{"compound": "hexagonal WMo3S8", "space_group": "P-6m2", "system": "+2% (0001) biaxial strain", "method": "PBE+D3(BJ)", "remark": "without LO-TO splitting", "top optical phonon [cm⁻¹]": 459}
{"compound": "orthorhombic MgPdF4", "space_group": "Cmmm", "system": "-1% (010) biaxial strain", "method": "PET-MAD-S 1.6 (machine-learned potential)", "energy relative to the unstrained cell [meV/atom]": 1.338, "mean in-plane stress, positive in tension [GPa]": -1.701}
{"compound": "orthorhombic TbV2Fe10", "space_group": "Immm", "method": "GGA-PBE", "energy of formation [eV per atom]": -0.1}
{"compound": "WMoRu6", "space_group": "P-6m2", "system": "+3% biaxial strain in the (0001) plane, other dimensions held", "method": "GGA-PBE", "density of states within about 0.2 eV of the Fermi level [states/eV per atom]": 1.081}
{"compound": "Zr2InC MAX phase", "system": "+1.5% (0001) biaxial strain", "experimental value": "unstrained Zr2InC (MAX phase, P63/mmc): a = 3.34, c = 14.91 Å; unstrained Zr2InC (P63/mmc): density = 7.1 g/cm³ (theoretical density from lattice parameters)", "method": "r²SCAN", "lattice constant a [Å]": 3.414, "lattice constant c [Å]": 14.92, "density [g/cm³]": 6.819, "mean distance to the nearest neighbour [Å]": 2.538, "shortest distance from Zr to its first shell of neighbours [Å]": 2.322, "longest distance from Zr to its first shell of neighbours [Å]": 2.322}
{"compound": "hexagonal SnGe", "space_group": "P63mc", "method": "PET-OMAD-S (machine-learned potential)", "volume [Å³ per atom]": 29}
{"compound": "rhombohedral BiTe", "space_group": "R-3m", "system": "-1% (0001) biaxial strain", "experimental value": "unstrained BiTe (P-3m1): volume = 33.94 Å³/atom (diffraction)", "method": "vdW-DF-cx", "volume [Å³ per atom]": 33}
{"compound": "tetragonal NaCuS", "space_group": "P4/nmm", "method": "PET-OMat-S (machine-learned potential)", "bulk modulus [GPa]": 50}
{"compound": "cubic CoNiCuGa", "space_group": "F-43m", "method": "MACE-MPA-0 (machine-learned potential)", "elastic constant C11 [GPa]": 155.7, "elastic constant C12 [GPa]": 161.6, "elastic constant C44 [GPa]": 108.6}
{"compound": "CaCu5-type YCu5", "space_group": "P6/mmm", "method": "r²SCAN", "density of states within about 0.2 eV of the Fermi level [states/eV per atom]": 0.507}
{"compound": "FeSb3", "space_group": "Im-3", "experimental value": "a = 9.212 Å (skutterudite)", "method": "GGA-PBEsol", "density [g/cm³]": 7.560, "mean distance to the nearest neighbour [Å]": 2.511, "lattice constant a [Å]": 9.045, "mean distance from the Fe site to its 6 nearest neighbours [Å]": 2.511}
{"compound": "trigonal PbCdI4", "space_group": "P3m1", "method": "PET-OMat-S+D3(BJ) (machine-learned potential)", "lowest optical phonon at the zone centre (negative if imaginary) [cm⁻¹]": 15.66}
{"compound": "trigonal TaSi2C3", "space_group": "P3m1", "method": "GGA-PBEsol", "energy of formation [eV per atom]": 0.0}
{"compound": "orthorhombic RuIr2VO8", "space_group": "Cmm2", "system": "with the lattice vectors of RuIr2NbO8", "method": "GGA-PBEsol", "density of states within about 0.4 eV of the Fermi level [states/eV per atom]": 0.555, "spin polarisation near the Fermi level [%]": 16.55, "largest spin moment on one atom [μB]": 0.617}
{"compound": "cubic perovskite CsMgF3", "system": "with the lattice vectors of RbMgF3", "method": "HSE06@PBE", "theoretical smallest direct gap [eV]": 9.359}
{"compound": "trigonal SnSi5", "space_group": "P3m1", "method": "GFN1-xTB (tight binding)", "bulk modulus [GPa]": 76}
{"compound": "TiReS4", "system": "ultrathin sheet", "method": "GGA-PBE", "work function [eV]": 5.8}
{"compound": "In2CrO3", "space_group": "Pnma", "method": "PBE+U", "largest spin moment on one atom [μB]": 2.960}
{"compound": "TiTa2CN2", "space_group": "P-6m2", "method": "PET-OMat-S (machine-learned potential)", "lowest optical phonon at the zone centre (negative if imaginary) [cm⁻¹]": 106.8}
{"compound": "monoclinic TiTaNbN3", "space_group": "C2", "method": "PET-MAD-S 1.6 (machine-learned potential)", "volume [Å³ per atom]": 10}
{"compound": "monoclinic Nb3W3C5", "space_group": "Cm", "system": "+2.4% [100] uniaxial strain", "method": "GGA-PBE", "lattice constant a [Å]": 5.540, "lattice constant b [Å]": 9.386, "lattice constant c [Å]": 5.361, "density [g/cm³]": 11.31, "mean distance to the nearest neighbour [Å]": 2.120, "shortest distance from W to its first shell of neighbours [Å]": 2.060}
{"compound": "Y2O3", "space_group": "R-3c", "experimental value": "Y2O3 (Ia-3): band gap = 5.6 eV (approximate)", "method": "rSCAN", "theoretical smallest direct gap [eV]": 5.203}
{"compound": "ZnAl2O4 spinel", "space_group": "Fd-3m", "system": "-0.8% biaxial strain in the (001) plane", "experimental value": "unstrained ZnAl2O4 (Fd-3m): volume = 9.46 Å³/atom (diffraction)", "method": "PET-OMAD-S+D3(BJ) (machine-learned potential)", "volume [Å³ per atom]": 9}
{"compound": "InGaSSe", "space_group": "R3m", "system": "+3% uniaxial strain along [11-20]", "method": "r2SCAN+D3(BJ)", "lattice constant a [Å]": 3.810, "lattice constant c [Å]": 24.09, "density [g/cm³]": 4.772, "mean distance to the nearest neighbour [Å]": 2.488, "shortest distance from Ga to its first shell of neighbours [Å]": 2.467, "longest distance from Ga to its first shell of neighbours [Å]": 2.616}
{"compound": "wurtzite ZnS", "space_group": "P63mc", "experimental value": "hole mass = 1.4 m_e (along c, top); ZnS (phase not stated): melting point = 1857 °C", "method": "r²SCAN", "hole mass (harmonic mean over directions) [m_e]": 0.478, "melting point [K]": 1804}
{"compound": "rhombohedral CoNiO2", "space_group": "R-3m", "system": "-1.2% (0001) biaxial strain", "method": "GGA-PBE", "strain normal to the (0001) plane [%]": 1.335}
{"compound": "rhombohedral Ba2LaTaO6", "space_group": "R-3", "system": "under biaxial strain of +4.5% in the (0001) plane, other dimensions fixed", "method": "r²SCAN", "energy relative to the unstrained cell [meV/atom]": 56.62, "mean in-plane stress, positive in tension [GPa]": 10.98}
{"compound": "monoclinic Ir3Ni3Cd8", "space_group": "C2/m", "system": "+1.6% (010) biaxial strain", "method": "GGA-PBE", "density of states within about 0.4 eV of the Fermi level [states/eV per atom]": 0.769, "energy relative to the unstrained cell [meV/atom]": 3.050, "mean in-plane stress, positive in tension [GPa]": 1.877}
{"compound": "hexagonal SbBN2", "space_group": "P-6m2", "method": "r2SCAN+rVV10", "density of states within about 0.2 eV of the Fermi level [states/eV per atom]": 0.463, "mean Fermi velocity [10⁵ m/s]": 5.610}
{"compound": "cubic perovskite LaAlO3", "method": "GGA-PBEsol", "mean electron mass [electron masses]": 0.52}
{"compound": "orthorhombic FePtPdNi", "space_group": "Pmmm", "system": "+1% [001] uniaxial strain", "method": "GGA-PBE", "net moment [μB per atom]": 1.2}
{"compound": "orthorhombic TaNb2AsO10", "space_group": "Amm2", "method": "r²SCAN", "volume [Å³ per atom]": 16}